When Cu6SnWSe4S4 [Imm2] is calculated with DFT (r2SCAN), the computed direct band gap is 0.508 eV. We ran optB86b-vdW on K$_2$CaHfS$_4$ [P2/m] and found that its computed direct band gap is 1.251 eV. We ran AM05 on NaLuS$_2$ [R$\bar{3}$m] (+1.5% biaxial strain in the (0001) plane) and found that its computed direct band gap is 3.228 eV. We ran hybrid DFT (HSE06) on Na4Zr2Se3S3 [Cm] and found that its computed direct band gap is 1.960 eV. We ran GW (G0W0 from PBEsol) on YIn$_2$GaN$_4$ [Pm] and found that its computed direct band gap is 1.516 eV. When KMgPCl$_6$ [P312] (+2.4% biaxial strain in the (10-10) plane) is calculated with PBEsol0, the computed direct band gap is 4.863 eV. We ran DFT (PBEsol) on MgGeN$_2$ [R$\bar{3}$m] (-3% biaxial strain in the (10-10) plane) and found that its computed direct band gap is 3.098 eV. In the lab, MgGeN2 (Pna21) shows a band gap of 4.28 eV (film, optical transmittance). When Y$_2$GaAlN$_4$ [I$\bar{4}$] is calculated with DFT (PBEsol), the computed direct band gap is 2.728 eV.